Calculated properties

Cd3Te2Cl2 (No. 199) by HSE06 hybrid DFT -> calculated bandgap energy 2.41 eV
wurtzite MgSe (P63mc), -1.5% biaxial strain in the (10-10) plane by MN12-SX -> calculated bandgap energy 3.72 eV [experimental value: unstrained MgSe (zinc blende, F-43m): band gap 4.05 eV (300 K)]
Ir5Al4Ge (iridium aluminum germanide) (No. 123) by DFT (PBEsol) -> calculated bandgap energy 0.00 eV
cobalt diarsenide (No. 14), +1% axial strain along [010] at fixed cross-section by r2SCAN+rVV10 -> calculated bandgap energy 0.24 eV [experimental value: unstrained CoAs2 (P21/c): band gap 0.35 eV (thermal gap, approximate)]
ZnCu6Si (P-6m2) by AM05 -> calculated bandgap energy 0.00 eV
ordered Cs1.5Na0.5MoO4 (No. 164) by DFT (PBEsol) -> calculated bandgap energy 4.55 eV
RbTlPdF3Br (Pm) by DFT (PBEsol) -> calculated bandgap energy 1.37 eV
HgCd2STe2 (No. 119) by PBEsol0 -> calculated bandgap energy 1.28 eV
calcium fluoride (No. 225), uniaxial [111] strain of -2.25% by HSE06 hybrid DFT -> calculated bandgap energy 9.45 eV [experimental value: unstrained CaF2 (Fm-3m): band gap 11.92 eV]
SrBi2HfO6 (strontium bismuth hafnium oxide) (No. 146), at p = 9 GPa by DFT-LDA -> calculated bandgap energy 3.04 eV
gray tin (tin), [110], [001] shear strain component = +6.75% by WC -> calculated bandgap energy 0.00 eV [experimental value: unstrained Sn (Fd-3m): band gap 0 eV (at an unstated temperature)]
CsRb3Cl8 (Cm), on the lattice of CsRb3Br8 by HSE06 hybrid DFT -> calculated bandgap energy 3.49 eV
Al2InNP2 (No. 156), at p = 16 GPa by HSE06 hybrid DFT -> calculated bandgap energy 1.23 eV
TiHfTaGe6 (titanium hafnium tantalum germanide) (No. 3) by HSE03 -> calculated bandgap energy 0.00 eV
antimony sulfoiodide (No. 12) by HSE06+D3(BJ) -> calculated bandgap energy 1.83 eV [experimental value: SbSI (phase not stated): optical gap 1.88 eV (single crystal, light polarized parallel to spontaneous polarization, optical absorption)]
cesium orthoborate (No. 176) by HSE06 hybrid DFT -> calculated bandgap energy 1.94 eV
Hg3STe2 (No. 36) by PBEsol+D3(BJ) -> calculated bandgap energy 0.00 eV
AlSc2Rb3Sb3H3 (No. 146) by HISS+SOC -> calculated bandgap energy 2.40 eV
indium nitride (No. 216) by PBEsol0 -> calculated bandgap energy 1.05 eV [experimental value: band gap 0.61 eV (zincblende, direct)]
Zn2Ga2O5 (zinc gallium oxide) (No. 160) by HSE12 -> calculated bandgap energy 3.58 eV
VRbOCl4 (No. 5) by SOGGA -> calculated bandgap energy 1.21 eV
Ca3MgO4 (calcium magnesium oxide) (No. 65), uniaxial [001] strain of -0.8% by HSE06 hybrid DFT -> calculated bandgap energy 5.57 eV
CaAs2O6 (P-31m) by HSE06 hybrid DFT -> calculated bandgap energy 5.71 eV
intermetallic HfScAu8Zn2 (No. 2), at p = 4.5 GPa by r2SCAN meta-GGA -> calculated bandgap energy 0.00 eV